First-principles data

With r2SCAN, we obtain for zirconium incorporated on the zinc sublattice (ZrZn) in monoclinic ZnCN2 in C2 (1 in 8) a substitution energy of -0.6 eV.
With PBEsol, we obtain for tetragonal AlSc6N7 in I4/mmm a formation energy of -1.9 eV/atom.
Calculations on a tetragonal AlHf2(100) slab in I4/mcm (13.5 Å film) with r2SCAN+rVV10+SOC (remark: doubtful: it includes the strain energy of another functional's geometry) yield a surface energy of 2.4 J/m2.
Calculations on platinum incorporated on the copper sublattice (PtCu) in orthorhombic ZnCu2GeS4 (1 in 8) with HISS (remark: doubtful) yield a theoretical widest gap near the Fermi level of 1.525 eV. As measured, undoped ZnCu2GeS4 (Pmn21) has a band gap of 2.07 eV (10 K, polarized absorption).
With PBEsol+SOC, we obtain for Fe substituting for Co in Co2PtPdSi2 in P4mm (25% Fe) a density of states within about 0.4 eV of the Fermi level of 0.667 states/eV per atom, a net spin moment of the cell of 3.535 μB, a largest spin moment on one atom of 2.211 μB and a largest orbital moment on one atom, in size of 0.056 μB.
Calculations on monoclinic In2Ag2SeTe3 in C2 with PET-OMAD-S+D3(BJ) (machine-learned potential) yield a formation energy of -0.1 eV/atom.
Calculations on the (100) surface of Pt3Cu4 in I4/mmm (4.1 Å film) with r2SCAN yield a mean distance to the nearest neighbour of 2.482 Å, a distance between the film's outermost nuclei of 3.638 Å and a shortest distance between two atoms of 2.347 Å.
With r2SCAN, we obtain for silicon incorporated on the aluminum sublattice (SiAl) (site 2 of 3) in rhombohedral Al3Ga2In2N7 in R3m (16.7% Si) (remark: doubtful) a net spin moment of the cell of 0.388 μB and a largest spin moment on one atom of 0.049 μB.
Calculations on a neutral vacancy on the sulfur sublattice (VS) (site 1 of 4) in monoclinic ordered Cd0.25Zn0.75S in Cm (32-atom cell, from the pure elements) with r2SCAN yield a formation energy of 3.5 eV.
Calculations on a tetragonal PtCoFe(100) slab in I4mm (4.0 Å film) with HSE06 yield a net magnetic moment of 2.0 μB/atom.
With PBEsol, we obtain for a neutral vacancy on the nitrogen sublattice (VN) (site 1 of 4) in monoclinic Al7GaN4P4 in Cm (48-atom cell, from the pure elements) a formation energy of 3.8 eV.
With HSE06, we obtain for a neutral vacancy on the indium sublattice (VIn) (site 4 of 4) in triclinic Ga2In4P3Sb3 in P1 (36-atom cell, from the pure elements) (remark: doubtful: it includes the strain energy of another functional's geometry) a formation energy of 2.2 eV.
With r2SCAN+SOC, we obtain for silver incorporated on the copper sublattice (AgCu) in cubic Al7Cu in Fm-3m (25% Ag) (remark: doubtful: the k-mesh, or the interpolation on it, may be too coarse) a density of states within about 0.4 eV of the Fermi level of 0.328 states/eV per atom.
With PBEsol+DMFT, we obtain for iron incorporated on the manganese sublattice (FeMn) (site 2 of 4) in cubic Mn13Si3 in Pm-3m (1 in 26) a largest lasting moment of a d shell in the paramagnet of 2.504 μB and a largest instantaneous moment of a d shell of 2.906 μB.
Calculations on In substituting for Co in CoGa2S4 in I-4 (20% In) with HSE06 (remark: doubtful: the run may have ended in a false, metastable or unconverged electronic or spin state) yield a theoretical widest gap near the Fermi level of 2.111 eV, a theoretical gap between filled and empty levels of 0.625 eV and a largest spin moment on one atom of 2.401 μB.
Calculations on scandium incorporated on the platinum sublattice (ScPt) in half-Heusler PtTiGe (1 in 8) with LDA (remark: doubtful: it includes the strain energy of another functional's geometry) yield a substitution energy of 5.6 eV.
With HSE06+D3, we obtain for monoclinic ordered ZrS1.5Se0.5 in C2/m a theoretical band gap of 1.4 eV.
With HSE06, we obtain for a monoclinic BiMnS2Br(100) slab in C2/m (18.7 Å film) (remark: not the ground state) a theoretical band gap of 1.3 eV.
Calculations on iodine incorporated on the tellurium sublattice (ITe) in tetragonal GaPd7As2Te2 in I4/mmm (1 in 4) with AM05 yield a density of states within about 0.4 eV of the Fermi level of 0.363 states/eV per atom.
With HSE06, we obtain for monoclinic SbNO in Cc a theoretical band gap of 2.6 eV.
With MACE-MPA-0 (machine-learned potential), we obtain for a monoclinic AlPd8Fe2(001) slab in C2/m (5.8 Å film) a surface energy of 1.7 J/m2.
With HISS, we obtain for the (001) surface of AuBiO2 in P21/m (11.8 Å film) an electron affinity of 2.9 eV.
Calculations on a monoclinic Zr8CN2(010) slab in C2/m (3.8 Å film) with r2SCAN+D3(BJ) yield a density of states within about 0.2 eV of the Fermi level of 1.242 states/eV per atom.
Calculations on a tetragonal YLiF4(101) slab (9.3 Å film) with r2SCAN+rVV10 (remark: doubtful: the cell's symmetry or starting geometry may have kept it from a lower structure) yield an ionization energy of 8.5 eV.